Calculated properties

Q: What does r2SCAN give for Nb6Sc4CeCaO24 [P-1]?
A: The heat of formation is -3.3 eV atom⁻¹.

Q: What does r2SCAN give for AlZnCu2Pt4(011) surface [Cmmm] (remark: on (011), with the saddle 0.23 eV below the gas)?
A: The r2SCAN activation energy for H2O dissociation from the gas phase is 0.00 eV.

Q: What does r2SCAN give for the (20-23) surface of CaTe [P63/mmc]?
A: The surface energy σ is 0.6 J/m^2.

Q: What does r2SCAN give for Os4WZrSc2(201) surface [P4/mmm]?
A: The surface energy σ is 2.9 J/m^2.

Task: estimate the r2SCAN result for Fe3MnPu4Si4 [P-42m].
Answer: heat of formation -0.4 eV atom⁻¹

Task: estimate the r2SCAN result for PtNb [P4/mmm].
Answer: average energy of a set of vacancies 2.32 eV

Task: estimate the r2SCAN result for Ce3BiGe4O16 [C222].
Answer: density 6.01 g/cm3, formation energy with respect to competing phases 76 meV per atom and cohesive energy 5.51 eV atom⁻¹

Task: estimate the r2SCAN result for Mn2FeAl3 [P4/mmm].
Answer: K0 120 GPa

Task: estimate the RPBE result for ordered ScAs0.5P0.5(10-14) surface [R-3m] (remark: on (10−14), O next to Sc, H to P and Sc).
Answer: Ea(H2O(g) dissociative adsorption, RPBE) 0.30 eV, dissociation barrier of adsorbed H2O (RPBE) 0.78 eV and RPBE energy of the H2O dissociation transition state relative to the gas-phase molecule and clean surface 0.30 eV

Q: What does r2SCAN give for InCsSe [Cmcm]?
A: The density is 4.92 g/cm3, the formation energy with respect to competing phases is 36 meV per atom, the cohesive energy is 2.84 eV atom⁻¹ and the density of states at the Fermi energy is 0.02 per eV per atom.

Q: What does r2SCAN+U give for USbO5 [C2/c]?
A: The overpotential for water oxidation to O₂ is 0.62 V, the reaction free energy of the OH* → O* step is 1.85 eV, the free energy of adsorption ΔG_ads of OH is 0.68 eV and the distance of the descriptor ΔG(*O) − ΔG(*OH) from 1.6 eV is 0.25 eV.

Q: What does r2SCAN+rVV10 give for Li7O2Cl3 [I4/mmm]?
A: The heat of formation is -2.0 eV atom⁻¹.

Q: What does HSE06 give for kilchoanite (Ca3Si2O7)?
A: The calculated lowest direct bandgap is 6.48 eV.

Q: What does r2SCAN give for IrLa4Cs2Si11 [P-6m2]?
A: The shear elastic modulus is 41 GPa and the modulus of elasticity is 100 GPa.

Q: What does the study of adsorption in HSE06+D4 (starting from r2SCAN's structures) give for ZrMgO3(0001) surface [R-3]?
A: The energy change on fluorine adsorption using the HSE06 hybrid functional with Grimme's D4 dispersion is 1.94 eV.

In experiments on Ag2GeS3 (Cmc21), the smallest direct gap is 2.13 eV (powder, UV-vis diffuse reflectance) and the band gap is 1.98 eV (optical absorption edge).
Q: What does HSE06 give for Ag2GeS3 [Cmc21]?
A: The calculated lowest direct bandgap is 1.83 eV and the calculated band gap with SOC is 1.64 eV.